Computed values

Compound & Space group & Case & measured & Theory & Remark & Result \\
\hline
SrHfO3 & R-3 & - & SrHfO3 (cubic perovskite, Pm-3m): band gap = 6.1 eV & TPSSh & - & calculated E_gap 5.70 eV \\
rhombohedral Al2B4Hf3 & R32, rhombohedral & -1.6% uniaxial strain along [1-100] & - & r2SCAN & - & unit-cell parameter a 5.928 Å; unit cell dimension c 10.81 Å; crystallographic density Dx 9.482 g/cc; average nearest-neighbor distance 2.094 Å; shortest B nearest-neighbour distance 1.771 Å; maximum first-shell B–neighbour separation r_max 1.781 Å \\
CdGeP2 chalcopyrite & - & - & volume = 22.15 Å³/atom (diffraction) & PET-MAD-S 1.6 (machine-learned potential) & - & atomic volume 22.5 Å3/atom \\
monoclinic Ba4Cl4ISb & Cm, monoclinic & +0.5% uniaxial strain along [010] & - & r2SCAN & - & atomic volume 39.1 Å3/atom \\
orthorhombic Ru2TaW3 & Cmmm, orthorhombic & on the lattice of TaW3Ag2 & - & HISS & - & calculated E_gap 0.00 eV \\
cubic NbO & Pm-3m, cubic & -0.5% uniaxial strain along [111] & - & r2SCAN & - & lowest Γ-point phonon frequency excluding acoustic modes (imaginary reported as negative) 130.7 cm⁻¹ \\
monoclinic Ge2P6SiZn3 & C2, monoclinic & - & - & HSE06 & - & atomic volume 19.7 Å3/atom \\
tetragonal MgPd3Sc2 & P4/mmm, tetragonal & - & - & PBEsol & - & bulk resistivity at room temperature 11.4 μΩ-cm \\
tetragonal Al4Co3Rh & P4/mmm, tetragonal & - & - & r2SCAN & - & density of states within about 0.2 eV of the Fermi energy 0.448 states/eV per atom \\
27R-CSi & R3m, rhombohedral & +2% uniaxial strain along [0001], other dimensions held & unstrained CSi (hexagonal (synthetic moissanite), P63mc): size of the birefringence = 0.043 (single crystal, at 589 nm); unstrained CSi (phase not stated): electronic permittivity = 6.7 (table mostly at 300 K); unstrained CSi (α, 6H, P63mc): refractive index = 2.67 & PBEsol & - & lowest Γ-point phonon frequency excluding acoustic modes (imaginary reported as negative) 97.43 cm⁻¹; average ε∞ 7.259; directionally averaged long-wavelength refractive index 2.694; Δn (ne − no) 0.083 \\
cubic AlO6Pb2Ta & Fm-3m, cubic & -1% biaxial strain in the (001) plane & - & PBEsol & - & elastic strain energy 2.598 meV atom⁻¹; mean in-plane stress (negative in compression) -3.283 GPa \\
monoclinic As2Nb & C2/m, monoclinic & -1.5% biaxial strain in the (100) plane & - & N12 & - & lowest Γ-point phonon frequency excluding acoustic modes (imaginary reported as negative) 133.8 cm⁻¹ \\
cubic AsCu3S4 & P-43m, cubic & +0.8% biaxial strain in the (001) plane & unstrained AsCu3S4 (Pmn21): volume = 18.46 Å³/atom (diffraction) & HSE06 & - & atomic volume 18.5 Å3/atom \\
cubic Ba6In2NO & Fm-3m, cubic & - & - & LDA & - & bulk elastic modulus 40 GPa \\
tetragonal AlAuSe4Si & I-4, tetragonal & - & - & HSE12 & - & lowest Γ-point phonon frequency excluding acoustic modes (imaginary reported as negative) 35.65 cm⁻¹ \\
trigonal Cd2InPt9 & P-3m1, trigonal & - & - & HSE06 & - & density of states within about 0.4 eV of the Fermi energy 0.665 states/eV per atom; largest normal-mode wavenumber at the simulation cell's Brillouin-zone center 189.0 cm⁻¹; E_mix (ref. Pt3In and Pt3Cd, both Pm-3m) 2.494 meV atom⁻¹ \\
cubic InMgPdRu & F-43m, cubic & - & - & PBEsol & - & E_form -0.30 eV per atom \\
RbAgMgCl4 & I4mm & - & - & OFR2 & - & directionally averaged hole effective mass (harmonic mean) 2.558 mₑ \\
monoclinic In4N3P & Pm, monoclinic & - & - & r2SCAN & - & E_form -0.04 eV per atom \\
monoclinic GeO4Ti & Cc, monoclinic & -2% biaxial strain in the (100) plane & - & r2SCAN & doubtful & atomic volume 19.7 Å3/atom \\
tetragonal Al2BiSb & I-42d, tetragonal & - & - & r2SCAN & - & elastic constant C33 77.14 GPa; elastic constant C44 37.56 GPa; Poisson's ratio from the Hill-averaged bulk and shear moduli 0.255; polycrystalline P-wave velocity 4.148 km s⁻¹; polycrystalline shear wave velocity 2.379 km s⁻¹; elastic-constant Debye temperature TD 251.0 K \\
rhombohedral AsBa3H3Mg3N2 & R3, rhombohedral & - & - & PBEsol & - & modulus of rigidity (Hill average) 26.11 GPa; VRH Young's modulus 65.37 GPa; elastic constant C11 92.94 GPa; elastic constant C12 36.07 GPa; elastic constant C13 29.44 GPa \\
tetragonal AlLiS4Zn2 & I-42m, tetragonal & - & - & PBEsol & - & atomic volume 19.3 Å3/atom \\
tetragonal LiSb3Ti2 & P-4m2, tetragonal & on the lattice of Ti2ZnSb3 & - & HSE06 & - & density of states within about 0.2 eV of the Fermi energy 0.290 states/eV per atom \\
Ba2Ag5SbSe5S & Cm & - & - & SevenNet-0 (machine-learned potential) & - & atomic volume 26.3 Å3/atom \\
monoclinic S3Se2Sn5 & C2/m, monoclinic & - & - & r2SCAN+rVV10 & - & atomic volume 25.1 Å3/atom \\
rhombohedral Al4As4SZn & R3m, rhombohedral & +2.4% biaxial strain in the (0001) plane & - & AM05 & - & elastic strain energy 11.57 meV atom⁻¹; mean in-plane stress (negative in compression) 3.383 GPa \\
tetragonal B2GeMgN4 & I-42m, tetragonal & at 8 GPa & - & PBEsol & - & atomic volume 8.2 Å3/atom \\
orthorhombic C4Si3Ti & Amm2, orthorhombic & -2% biaxial strain in the (001) plane & - & GFN1-xTB (tight binding) & - & elastic strain energy 8.320 meV atom⁻¹; mean in-plane stress (negative in compression) -5.959 GPa \\
Y3Cu2Al & P4/mmm & - & - & WC & - & atomic volume 20.9 Å3/atom \\
orthorhombic K2PtS2 & Immm, orthorhombic & - & volume = 23.82 Å³/atom (diffraction) & MACE-MPA-0+D3(BJ) (machine-learned potential) & - & atomic volume 23.4 Å3/atom \\
AgCuCdGeSe4 & I-4 & - & - & PBEsol & - & E_form -0.29 eV per atom \\